Calculated properties

| crystal | space group | system | functional | remark | result | lab value |
|---|---|---|---|---|---|---|
| orthorhombic ZrTaGe2 | Pmm2, no. 25 | uniaxial strain ∥ [010]: -2.4% | PET-OMAD-S (machine-learned potential) | doubtful: it relaxed to a cell whose proportions differ from the given one's by over 8% | strain energy 1.033 meV/atom; σ (uniaxial, tension positive) -1.474 GPa | - |
| orthorhombic AuAgGa4 | Pmn2_1, no. 31 | - | DFT-PBE | - | DOS near EF (about ±0.4 eV) 0.327 states/eV per atom | - |
| D019 Ti3Al | - | (0001) in-plane biaxial strain of -2.25%, no out-of-plane cell relaxation | DFT-r2SCAN | without LO-TO splitting | highest optical phonon frequency at Γ 350 cm⁻¹ | - |
| rutile-type CaBr2 | - | - | SCAN | - | V/N 33 Å³/atom | CaBr2 (Pnnm): volume = 32.74 Å³/atom (diffraction) |
| monoclinic RuNiSi2 | P2_1, no. 4 | +2% strain along [010], no Poisson relaxation | MACE-MPA-0 (machine-learned potential) | - | strain energy 4.478 meV/atom; σ (uniaxial, tension positive) 5.641 GPa | - |
| Cd7SSe3Te3 | Cm | - | DFT-PBEsol | - | DOS near EF (about ±0.4 eV) 0.315 states/eV per atom | - |
| β-CoGa | - | - | DFT (LDA) | - | DOS near EF (about ±0.2 eV) 0.597 states/eV per atom; average Fermi velocity 2.671 10⁵ m/s | - |
| Sb2Te3 | - | 2D form | optB88-vdW | - | CBM depth below vacuum 3.7 eV | - |
| Cd4Te3Se | P-43m | - | DFT (LDA) | - | Poisson's ratio νH in the Hill approximation 0.358; polycrystalline longitudinal elastic wave velocity vl 3.398 km s⁻¹; polycrystalline transverse sound velocity 1.597 km s⁻¹; θD from the mean sound velocity 169.2 K | - |
| monoclinic GaAl3N4 | Cm, no. 8 | (001) in-plane biaxial strain of +0.5% | DFT-PBEsol | - | longest Ga bond length in the first coordination shell 1.957 Å; strain along the (001) plane normal -0.357 % | - |
| Ca2TiSiO6 | Fm-3m | +3% biaxial strain in the (001) plane | DFT-r2SCAN | - | computed electronic band gap 2.6 eV | - |
| tetragonal BaAl2ZrO6 | P4/mmm, no. 123 | - | DFT-r2SCAN | - | electron band mass 0.65 m_0 | - |
| monoclinic Fe4PtNi3 | C2/m, no. 12 | (001) in-plane biaxial strain of +2% | EAM (force field) | - | strain energy 8.349 meV/atom; direction-averaged in-plane stress σip (positive for tension) 5.475 GPa | - |
| In2GaSb2As | Imm2 | - | PBE+D3(BJ) | without LO-TO splitting | highest optical phonon frequency at Γ 238 cm⁻¹ | - |
| SnO | - | 2D form, with the lattice vectors of PbO | DFT-PBEsol | - | ionization potential 5.3 eV | - |
| In3Al2As5 | Imm2 | - | DFT-PBEsol | - | heat of formation -0.3 eV/atom | - |
| SnSb2Te4 | - | 2D form, isotropic in-plane strain of +2% | DFT-PBEsol | - | ⟨dNN⟩ 3.052 Å; thickness excluding van der Waals radii 10.78 Å; d_min(Sb–first shell) 2.995 Å; longest Sb bond length in the first coordination shell 3.169 Å | - |
| tetragonal BaN2 | I4/mmm, no. 139 | - | DFT-PBE | without LO-TO splitting | highest optical phonon frequency at Γ 1489 cm⁻¹ | - |
| rock-salt CsCl | Fm-3m | - | DFT-PBEsol | - | V/N 41 Å³/atom | volume = 43.24 Å³/atom (diffraction) |
| ZrSiS | P4/nmm | +0.5% biaxial strain in the (001) plane | DFT (LDA) | - | computed electronic band gap 0.0 eV | unstrained ZrSiS (tetragonal layered, P4/nmm): band gap = 0 eV (metallic, no gap) |
| tetragonal HfCr2N3 | I4/mmm, no. 139 | - | DFT-PBE | - | net spin moment 0.9 μB per atom | - |
| Fe3CoB4 | Pm | +1.5% uniaxial strain along [010] | PET-OMat-S (machine-learned potential) | - | strain energy 1.705 meV/atom; σ (uniaxial, tension positive) 4.425 GPa | - |
| KMnAlF6 | Imma | - | PBE+U | - | unit-cell parameter a 7.235 Å; cell length b 7.342 Å; unit-cell parameter c 10.20 Å | - |
| rhombohedral Sn3PtS7Se | R3m, no. 160 | uniaxial strain ∥ [0001]: +0.5% | DFT-PBEsol | - | V/N 23 Å³/atom | - |